SrPbSnTiO₆ (space group I4̄, No. 82) was studied in PET-OMat-S (machine-learned potential), where its V/N equals 13.1 Å3/atom.
PdMn (space group P4/mmm, No. 123) was studied in DFT-PBEsol (remark: doubtful: the run may have ended in a false, metastable or unconverged electronic or spin state), where its formation enthalpy equals -0.17 eV/atom.
Within DFT-PBE, spinel HgAl₂S₄ (remark: doubtful) is found to have a ⟨ε_∞⟩ of 7.734 and a long-wavelength refractive index n_∞ averaged over polarisation directions of 2.781.
InGaO3 (space group R3c) (-1.6% biaxial strain in the (11-20) plane) was studied in DFT-PBEsol, where its strain energy equals 5.390 meV per atom and its direction-averaged in-plane stress σ_ip (positive for tension) equals -4.753 GPa.
SiGeC₁₄ (space group Imm2, No. 44) was studied in GFN1-xTB (tight binding), where its V/N equals 7.1 Å3/atom.
Within PBE+SOC, CaCdAsI (space group Pmm2, No. 25) (remark: doubtful) is found to have a hole effective mass (harmonic mean over directions) of 2.028 m_e.
Within DFT-r2SCAN, HfSnS₄ (space group Cmmm, No. 65) (remark: doubtful: it includes the strain energy of another functional's geometry) is found to have a formation enthalpy of -1.03 eV/atom.
Within DFT-PBEsol, AgIn (space group P6̄m2, No. 187) is found to have a V/N of 19.9 Å3/atom.
In experiments on CaH2 (Pnma), the volume is 11.98 Å³/atom (diffraction). CaH₂ (space group Fm3̄m, No. 225) was studied in DFT-PBEsol, where its V/N equals 12.9 Å3/atom.
Within DFT-PBEsol, Y2Sc2AlN5 (space group Cm) (-1.2% uniaxial strain along [100]) is found to have a V/N of 12.0 Å3/atom.
Within DFT-PBEsol, Föppl-structure LiO (-0.5% uniaxial deformation along [112̄0]) is found to have a lowest zone-center optical phonon frequency (negative if imaginary) of 133.3 cm-1, a ⟨ε_∞⟩ of 3.211 and a long-wavelength refractive index n_∞ averaged over polarisation directions of 1.792.
An isolated sheet of In₃GaTe₂Se₂ was studied in DFT-PBEsol, where its electron effective mass m* equals 0.18 m_e.